DFT results

When hexagonal vanadium ditelluride (P-6m2) is calculated with r2SCAN+rVV10, the atomic volume is 27.1 Å³/atom. When VTe2 (C2/m) is measured, the volume is 24.47 Å³/atom (diffraction).

When orthorhombic MgAlAsO (Pca21) is calculated with r2SCAN, the conduction-band effective mass is 0.23 m_0.

When rhombohedral ScZnAlO4 (R3m) (uniaxial [0001] strain of -1.2%) is calculated with r2SCAN, the average lateral strain is 0.384 %.

When YPd2Ge2 (I4/mmm) is calculated with vdW-DF-C09 (remark: without LO-TO splitting), the maximum zone-center phonon frequency (no LO-TO splitting) is 289 cm-1.

We ran optB86b-vdW on cubic Pt7Zn (Fm-3m) (remark: doubtful) and found that its DOS within ~0.2 eV of E_F is 1.074 states/eV per atom.

When orthorhombic TaAl2 (Pmmn) is calculated with HISS, the atomic volume is 16.8 Å³/atom.

We ran PBEsol on tetragonal MgGa2PbN4 (I-42m) and found that its C13 is 116.3 GPa, its C33 is 212.3 GPa, its C44 is 101.1 GPa, its Poisson's ratio (Voigt–Reuss–Hill average) is 0.290, its polycrystalline longitudinal elastic wave velocity v_l is 5.921 km/s and its transverse acoustic velocity v_T in polycrystalline form is 3.221 km/s.

When tetragonal Cu4As (I4/m) (uniaxial [110] strain of -1.2%) is calculated with PET-OMAD-S (machine-learned potential), the atomic volume is 12.3 Å³/atom.